Relaxed structures from a DFT study of Ru on Sb's site in Sb2S3 (Pnma)

They can include metastable forms and reference structures, such as a clean host or a free molecule. Learned potentials proposed many of the starting structures, and made any amorphous part.

A periodic cell (RuS36Sb23, net moment 1 μB), relaxed in DD-RSH-CAM:
60
Lattice="0 0 -11.2231 0 -11.4668 0 -11.522 0 0" pbc="T T T"
Sb -1.853 -6.854 -10.618
Sb -9.647 -6.849 -10.622
Sb -5.749 -6.953 -10.456
S -5.796 -1.453 -10.144
S -9.638 -1.429 -10.148
S -1.956 -1.446 -10.14
S -9.82 -9.201 -9.774
S -1.667 -9.196 -9.765
S -5.769 -9.194 -9.48
Sb -7.72 -2.53 -8.911
Sb -3.868 -2.539 -8.9
Sb -0.028 -2.515 -8.884
S -3.793 -6.364 -8.764
S -11.504 -6.266 -8.808
S -7.723 -6.346 -8.768
S -7.702 -0.56 -7.355
S -3.863 -0.563 -7.354
S -0.017 -0.543 -7.348
Sb -7.682 -8.282 -7.228
Sb -3.816 -8.298 -7.212
Sb -11.501 -8.222 -7.214
S -9.615 -3.44 -6.584
S -5.774 -3.441 -6.59
S -1.924 -3.439 -6.591
S -5.744 -7.286 -5.968
S -9.588 -7.169 -5.959
S -1.896 -7.171 -5.975
Sb -9.623 -1.187 -5.623
Sb -5.785 -1.193 -5.623
Sb -1.947 -1.19 -5.62
Sb -11.519 -4.532 -4.846
Sb -7.685 -4.548 -4.845
Sb -3.837 -4.548 -4.841
S -3.785 -10.083 -4.46
S -0.01 -10.002 -4.539
S -7.735 -10.083 -4.447
S -7.69 -2.302 -3.881
S -3.853 -2.297 -3.887
S -0.012 -2.291 -3.863
Sb -9.632 -8.93 -3.254
Sb -1.905 -8.929 -3.261
Sb -5.766 -9.024 -3.218
S -9.599 -5.159 -3.102
S -5.759 -5.181 -3.112
S -1.924 -5.162 -3.101
S -5.737 -10.966 -1.693
S -9.849 -10.791 -1.564
S -1.673 -10.785 -1.553
Sb -9.584 -3.165 -1.587
Sb -5.751 -3.191 -1.577
Sb -1.918 -3.171 -1.579
S -7.666 -8.046 -1.021
S -3.841 -8.037 -1.001
S -11.515 -7.913 -1.014
S -7.667 -4.26 -0.327
S -3.829 -4.267 -0.321
S -11.507 -4.237 -0.328
Sb -7.772 -10.275 -0.004
Sb -3.731 -10.274 -0.002
Ru -11.508 -9.959 -0.048

A periodic cell (RuS36Sb23, charge -1), relaxed in DD-RSH-CAM:
60
Lattice="0 0 -11.2231 0 -11.4668 0 -11.522 0 0" pbc="T T T"
Sb -7.835 -10.288 -11.207
Sb -3.694 -10.289 -11.205
Sb -9.652 -6.874 -10.654
Sb -1.859 -6.874 -10.645
Sb -5.752 -6.958 -10.441
S -5.789 -1.474 -10.127
S -1.953 -1.462 -10.133
S -9.629 -1.445 -10.141
S -9.807 -9.198 -9.773
S -1.702 -9.189 -9.763
S -5.766 -9.152 -9.406
Sb -7.713 -2.557 -8.908
Sb -3.867 -2.565 -8.894
Sb -0.024 -2.53 -8.882
S -11.509 -6.26 -8.837
S -7.744 -6.309 -8.772
S -3.777 -6.32 -8.766
S -7.7 -0.577 -7.36
S -3.854 -0.579 -7.357
S -0.011 -0.553 -7.351
Sb -7.684 -8.252 -7.256
Sb -3.821 -8.267 -7.245
Sb -11.507 -8.198 -7.247
S -9.612 -3.449 -6.579
S -5.769 -3.445 -6.593
S -1.917 -3.446 -6.585
S -5.747 -7.272 -5.974
S -9.601 -7.156 -5.965
S -1.89 -7.161 -5.978
Sb -9.613 -1.189 -5.622
Sb -5.779 -1.196 -5.619
Sb -1.942 -1.19 -5.618
Sb -7.683 -4.559 -4.845
Sb -3.83 -4.559 -4.842
Sb -11.516 -4.544 -4.848
S -7.751 -10.102 -4.477
S -3.78 -10.102 -4.487
S -0.013 -10.036 -4.511
S -7.684 -2.305 -3.888
S -3.85 -2.299 -3.897
S -0.006 -2.299 -3.864
Sb -5.769 -9.093 -3.209
Sb -9.631 -8.975 -3.233
Sb -1.915 -8.974 -3.237
S -9.59 -5.154 -3.1
S -5.754 -5.173 -3.109
S -1.925 -5.155 -3.099
S -5.743 -11.013 -1.712
Sb -9.577 -3.15 -1.591
Sb -5.747 -3.172 -1.581
Sb -1.917 -3.155 -1.581
S -9.818 -10.813 -1.542
S -1.712 -10.809 -1.536
S -7.644 -8.059 -1.005
S -3.873 -8.053 -0.992
S -11.521 -7.95 -1.003
S -7.658 -4.252 -0.338
S -3.83 -4.258 -0.333
S -11.503 -4.225 -0.342
Ru 0.001 -9.992 -0.038

A periodic cell (RuS36Sb23, charge -2, net moment 1 μB), relaxed in DD-RSH-CAM:
60
Lattice="0 0 -11.2231 0 -11.4668 0 -11.522 0 0" pbc="T T T"
Sb -3.469 -10.325 -11.217
Sb -1.684 -6.958 -10.699
Sb -9.515 -6.918 -10.653
S -10.494 -0.869 -10.601
Sb -5.594 -6.995 -10.442
S -2.236 -1.488 -10.077
S -5.869 -1.492 -10.035
S -1.515 -9.306 -9.824
S -9.626 -9.216 -9.781
S -5.648 -9.198 -9.42
Sb -0.113 -2.306 -9.076
S -11.413 -6.309 -8.86
Sb -7.781 -2.566 -8.882
S -3.638 -6.402 -8.78
S -7.612 -6.318 -8.795
Sb -4.026 -2.665 -8.839
Sb -7.565 -8.285 -7.305
Sb -11.394 -8.234 -7.251
S -3.961 -0.666 -7.264
S -7.774 -0.623 -7.278
S -0.109 -0.521 -7.265
Sb -3.709 -8.315 -7.229
S -9.689 -3.502 -6.465
S -1.999 -3.506 -6.487
S -5.866 -3.5 -6.447
S -5.633 -7.296 -6.001
S -9.495 -7.152 -6.017
S -1.784 -7.179 -5.989
Sb -9.722 -1.212 -5.596
Sb -2.056 -1.239 -5.569
Sb -5.878 -1.238 -5.507
Sb -3.975 -4.581 -4.773
Sb -0.123 -4.565 -4.761
Sb -7.856 -4.563 -4.748
S -7.637 -10.025 -4.562
S -3.673 -10.117 -4.474
S -11.405 -9.979 -4.526
S -7.774 -2.322 -3.762
S -3.929 -2.333 -3.791
S -0.098 -2.326 -3.761
Sb -9.491 -8.888 -3.294
Sb -5.662 -9.091 -3.238
Sb -1.787 -8.981 -3.21
S -9.701 -5.157 -2.992
S -5.845 -5.206 -3
S -2.018 -5.192 -3.004
S -5.686 -11.042 -1.778
S -9.6 -10.784 -1.695
S -1.532 -10.874 -1.582
Sb -9.735 -3.071 -1.561
Sb -5.844 -3.197 -1.522
Sb -2.015 -3.19 -1.517
S -11.403 -7.977 -1.061
S -7.505 -8.064 -1.033
S -3.742 -8.1 -1.021
S -7.788 -4.17 -0.261
S -0.066 -4.234 -0.272
S -3.922 -4.29 -0.237
Sb -7.653 -10.325 -0.084
Ru -11.287 -10.106 -0.11

A periodic cell (RuS36Sb23, charge -3), relaxed in DD-RSH-CAM:
60
Lattice="0 0 -11.2231 0 -11.4668 0 -11.522 0 0" pbc="T T T"
Sb -1.78 -6.962 -10.753
S -10.472 -0.796 -10.772
Sb -9.587 -6.905 -10.697
Sb -5.645 -7.026 -10.503
S -2.31 -1.45 -10.202
S -6.059 -1.534 -10.007
S -1.558 -9.313 -9.881
S -9.691 -9.215 -9.849
S -5.721 -9.207 -9.436
Sb -11.038 -2.377 -9.072
Sb -4.058 -2.608 -8.992
S -11.456 -6.318 -8.902
S -3.678 -6.422 -8.826
S -7.676 -6.341 -8.839
Sb -7.939 -2.811 -8.687
Sb -7.59 -8.292 -7.341
Sb -3.747 -8.32 -7.263
Sb -11.428 -8.22 -7.266
S -7.789 -0.734 -7.267
S -3.915 -0.664 -7.287
S -11.431 -0.601 -7.258
S -1.954 -3.557 -6.436
S -5.785 -3.545 -6.371
S -9.619 -3.522 -6.313
S -9.529 -7.143 -6.05
S -5.663 -7.285 -6.045
S -1.827 -7.167 -6.022
Sb -1.985 -1.275 -5.629
Sb -5.781 -1.275 -5.509
Sb -9.637 -1.192 -5.518
Sb -3.885 -4.561 -4.68
S -7.679 -9.995 -4.601
S -11.453 -9.93 -4.564
Sb -7.765 -4.586 -4.644
Sb -0.129 -4.581 -4.623
S -3.71 -10.097 -4.516
S -3.867 -2.281 -3.76
S -7.667 -2.343 -3.673
S -0.078 -2.314 -3.702
Sb -9.529 -8.824 -3.361
Sb -5.699 -9.098 -3.243
Sb -1.855 -8.95 -3.248
S -9.656 -5.158 -2.928
S -5.771 -5.181 -2.899
S -1.989 -5.135 -2.884
S -5.739 -11.067 -1.824
S -9.654 -10.731 -1.782
S -1.583 -10.861 -1.633
Sb -9.714 -3.026 -1.553
Sb -5.841 -3.144 -1.436
Sb -1.998 -3.053 -1.318
S -7.537 -8.064 -1.075
S -11.467 -7.94 -1.121
S -3.788 -8.102 -1.049
Ru -11.347 -10.078 -0.193
S -3.901 -4.291 -0.185
S -11.507 -4.197 -0.227
S -7.789 -4.151 -0.22
Sb -7.742 -10.338 -0.119
Sb -3.5 -10.398 -0.006

A periodic cell (RuS36Sb23, charge -2, net moment 1 μB), relaxed in DD-RSH-CAM:
60
Lattice="0 0 -11.2231 0 -11.4668 0 -11.522 0 0" pbc="T T T"
Sb -3.497 -10.381 -11.209
S -10.655 -0.78 -10.827
Sb -1.745 -6.967 -10.709
Sb -9.539 -6.904 -10.627
Sb -5.611 -7.02 -10.492
S -2.301 -1.491 -10.161
S -6.054 -1.518 -10.036
S -1.546 -9.328 -9.836
S -9.676 -9.219 -9.807
S -5.696 -9.212 -9.435
Sb -4.082 -2.628 -8.976
Sb -11.171 -2.29 -9.034
S -11.443 -6.318 -8.863
S -3.662 -6.418 -8.797
S -7.662 -6.345 -8.824
Sb -7.958 -2.699 -8.729
Sb -7.596 -8.307 -7.315
S -7.803 -0.671 -7.27
S -3.937 -0.671 -7.289
S -11.464 -0.53 -7.257
Sb -3.746 -8.322 -7.245
Sb -11.423 -8.23 -7.23
S -1.949 -3.535 -6.478
S -9.635 -3.5 -6.363
S -5.825 -3.531 -6.407
S -5.672 -7.287 -6.037
S -1.826 -7.18 -5.983
S -9.517 -7.146 -6.028
Sb -2.01 -1.269 -5.611
Sb -5.794 -1.262 -5.527
Sb -9.652 -1.19 -5.518
Sb -7.755 -4.579 -4.721
Sb -3.887 -4.573 -4.701
Sb -0.145 -4.569 -4.692
S -7.666 -9.99 -4.579
S -11.44 -9.937 -4.552
S -3.705 -10.105 -4.487
S -3.879 -2.283 -3.797
S -7.697 -2.36 -3.69
S -0.076 -2.32 -3.727
Sb -1.834 -8.94 -3.256
Sb -9.519 -8.818 -3.347
Sb -5.69 -9.068 -3.241
S -9.668 -5.207 -2.982
S -5.769 -5.201 -2.953
S -2 -5.136 -2.929
S -5.74 -11.045 -1.81
S -9.622 -10.736 -1.768
S -1.573 -10.852 -1.625
Sb -9.683 -3.144 -1.613
Sb -5.838 -3.188 -1.463
Sb -1.984 -3.084 -1.32
S -11.449 -7.947 -1.109
S -7.522 -8.053 -1.048
S -3.764 -8.103 -1.025
Ru -11.311 -10.09 -0.165
S -3.903 -4.312 -0.196
S -7.765 -4.219 -0.247
S -0.002 -4.213 -0.215
Sb -7.667 -10.334 -0.128

A periodic cell (RuS36Sb23, charge +3), relaxed in DD-RSH-CAM:
60
Lattice="0 0 -11.2231 0 -11.4668 0 -11.522 0 0" pbc="T T T"
Sb -3.015 -10.274 -11.104
Ru -10.722 -10.098 -11.137
Sb -8.977 -7.013 -10.466
Sb -5.141 -7.006 -10.51
Sb -1.249 -7.01 -10.496
S -6.601 -1.054 -10.391
S -10.4 -1.025 -10.297
S -2.449 -1.551 -10.183
S -9.082 -9.482 -9.737
S -1.065 -9.373 -9.644
S -5.411 -9.275 -9.546
Sb -8.406 -1.981 -9.036
Sb -0.509 -2.392 -8.949
S -10.859 -6.424 -8.774
S -3.265 -6.51 -8.722
S -7.266 -6.364 -8.749
Sb -4.311 -2.471 -8.738
S -4.375 -0.374 -7.441
S -0.601 -0.458 -7.281
S -8.229 -0.274 -7.258
Sb -7.207 -8.38 -7.167
Sb -3.298 -8.425 -7.175
Sb -10.956 -8.427 -7.149
S -2.623 -3.394 -7.017
S -10.104 -3.453 -6.671
S -6.307 -3.419 -6.679
S -5.236 -7.358 -5.958
S -1.352 -7.394 -5.95
S -9.113 -7.296 -5.89
Sb -2.548 -1.188 -5.859
Sb -6.475 -1.167 -5.622
Sb -10.249 -1.279 -5.465
Sb -8.268 -4.423 -5.175
Sb -4.45 -4.583 -4.781
Sb -0.544 -4.567 -4.758
S -7.211 -9.969 -4.459
S -10.986 -10.054 -4.382
S -3.264 -10.079 -4.316
S -8.195 -2.269 -3.92
S -0.529 -2.271 -3.865
S -4.529 -2.368 -3.602
S -10.194 -5.32 -3.26
Sb -9.09 -8.869 -3.182
Sb -5.248 -8.942 -3.197
S -6.232 -5.378 -3.211
Sb -1.358 -9.02 -3.091
S -2.394 -5.176 -3.095
Sb -6.095 -3.333 -1.837
S -5.346 -10.916 -1.68
Sb -10.108 -3.478 -1.574
Sb -2.383 -3.133 -1.583
S -9.14 -10.792 -1.456
S -1.067 -10.868 -1.417
S -3.299 -8.033 -0.961
S -7.15 -7.848 -1.025
S -10.779 -7.997 -0.817
S -4.265 -4.175 -0.356
S -0.52 -4.232 -0.274
Sb -7.073 -10.184 -0.057
S -8.507 -4.685 -0.114
